Computed values

| Formula | Space group | System | observed | Method | Remark | Result |
|---|---|---|---|---|---|---|
| Ca<sub>2</sub>NH | Fd-3m | neutral native H interstitial (H<sub>i</sub>), supercell size: 32 atoms | - | r2SCAN | doubtful | total spin moment m<sub>s</sub> of the cell 1 μB |
| VAu<sub>3</sub> (0001) | P6<sub>3</sub>/mmc | film 4.6 angstroms in thickness | - | PBEsol+SOC | not the ground state | electron work function 4.95 eV |
| Cs4In2SeCl9 | Cm | close pair | - | AM05 | doubtful: it includes the strain energy of another functional's geometry | pair interaction energy (negative = attractive) -2.397 eV |
| Ba<sub>2</sub>TiNbO<sub>6</sub> | Fm-3m | neutral H interstitial defect (H<sub>i</sub>), supercell size: 30 atoms | - | r2SCAN | - | DOS within ~0.4 eV of E<sub>F</sub> 0.257 states/eV per atom |
| 2H-CdI2 | P-3m1 | sheet, 1 layer | CdI2 (P63mc): smallest direct gap 3.8 eV (at an unstated temperature, by optical reflectivity, on a single crystal) | r2SCAN+rVV10 | - | theoretical direct band gap 3.105 eV |
| SrCaBi<sub>6</sub> | P4/mmm | - | - | r2SCAN | - | lattice parameter along the a axis 4.998 Å; unit-cell parameter c 10.09 Å |
| BaZrO<sub>3</sub> | Imma | Bi substituting for Zr (Bi<sub>Zr</sub>), 1 in every 8 substituted | - | PBEsol | - | lattice parameter along the a axis 5.931 Å; unit cell dimension b 8.379 Å; unit-cell parameter c 5.953 Å; average bond length at the dopant site (6 nearest neighbors) 2.194 Å; per-atom volume change ΔV/V<sub>0</sub> 1.478 % |
| La<sub>14</sub>InSn | P4/mmm | neutral La monovacancy (V<sub>La</sub>) (site 4 of 5), 32 atoms per supercell, pure elements as reference | - | PET-OMat-S (machine-learned potential) | - | defect formation enthalpy ΔH<sub>f</sub> 1.35 eV |